Simulation summary

- TaRuCu (space group I4mm): r2SCAN+SOC volume 14.5 Å³/atom
- ordered GaAs$_{0.2}$Sb$_{0.8}$ (space group Cm): HSE06 hybrid DFT volume 27.7 Å³/atom
- CdMgSSe (space group Cm): GGA-PBEsol volume 25.3 Å³/atom
- IrPtCu (space group P4/nmm): GGA-PBEsol volume 13.5 Å³/atom
- cubic cadmium(II) telluride: MN15 volume 34.4 Å³/atom; vs experiment: volume 34.01 Å³/atom (diffraction)
- YAu2Ga2 (space group I4/mmm): PET-MAD-S 1.6 (machine-learned potential) volume 19.6 Å³/atom
- Ag$_{5}$Pd (space group P$\bar{6}$2m): GGA-PBEsol volume 16.3 Å³/atom
- MgAgAl$_{4}$ (space group C2/m), (001) biaxial strain, ε = +2.4%: GGA-PBEsol volume 17.3 Å³/atom
- lithium metagallate (LiGaO$_{2}$) (space group I$\bar{4}$2d): DFT-LDA volume 10.4 Å³/atom; vs experiment: LiGaO2 (Pna21): volume 10.75 Å³/atom (diffraction)
- PtCu (space group Pm$\bar{3}$m): PET-OMat-S (machine-learned potential) volume 13.7 Å³/atom
- Ni$_{6}$Au$_{3}$ZnCu$_{2}$ (space group C2/m): GGA-PBEsol volume 12.4 Å³/atom
- Cs$_{6}$OTe$_{2}$ (space group P$\bar{3}$m1): GGA-PBEsol volume 40.7 Å³/atom
- zinc-blende ZnO, uniaxial [110] strain of -1.6%: DFT-LDA volume 11.5 Å³/atom; vs experiment: unstrained ZnO (P63mc): volume 11.90 Å³/atom (298 K, diffraction)
- β-elemental tin (space group I4$_{1}$/amd), uniaxial [100] strain of -3.6%: GFN1-xTB (tight binding) (remark: doubtful) volume 22.9 Å³/atom; vs experiment: unstrained Sn (I41/amd): volume 27.06 Å³/atom (298 K, diffraction)
- Pd$_{3}$CuZn$_{2}$ (space group P4/mmm): MACE-MPA-0 (machine-learned potential) volume 14.2 Å³/atom
- MoIrSi (space group Imma): MACE-MPA-0 (machine-learned potential) volume 14.0 Å³/atom